First-principles data

* Be7Cd8SnGe16P32 [I-4]: r2SCANh E_f -0.17 eV atom⁻¹
* Co7Pt3 [C2/m]: r2SCAN+rVV10 maximum magnetic moment on an individual atom 2.14 Bohr magnetons, saturation magnetisation μ_0M_s 1.42 T, unsigned degree of spin polarisation at EF 66 %, energy gain of the FM state over the most stable alternative spin configuration 76 meV per magnetic atom
* Mg5Al2 [Ibam], (011) surface: r²SCAN surface energy per unit area 0.81 J/m²
* Cu2GaAlSe2S2 [C2]: the study of doping limits (r2SCAN, against HSE06's band edges) n-type Fermi-level pinning position below the conduction band edge 0.865 eV, p-type pinning energy relative to the VBM -0.19 eV
* K3As2Te4 [P21/c], (111) surface: r²SCAN surface energy per unit area 0.21 J/m²
* Sc2GeTe4 [C2/m]: HSE06 calculated minimum direct energy gap 1.58 eV, calculated band-gap energy (incl. SOC) 1.23 eV
* Ba3O [Cmme]: LDA magnetic moment per atom 0.00 Bohr magnetons per atom
* Na2CrF4 [P21/c]: r2SCANh mean atomic volume 12.6 A^3/atom [experimental value: volume = 12.92 Å³/atom (diffraction)]
* Sc6Zr2N [P-3m1], (02-21) surface: r²SCAN surface energy per unit area 1.31 J/m²
* Cu6GaO8 [Fm-3m]: r2SCANh E_f -0.90 eV atom⁻¹
* V2Ru [I4/mmm], (110) surface: r²SCAN work function Φ 4.62 eV
* SrCu2Si2 [I4/mmm]: r²SCAN magnetic moment per atom 0.00 Bohr magnetons per atom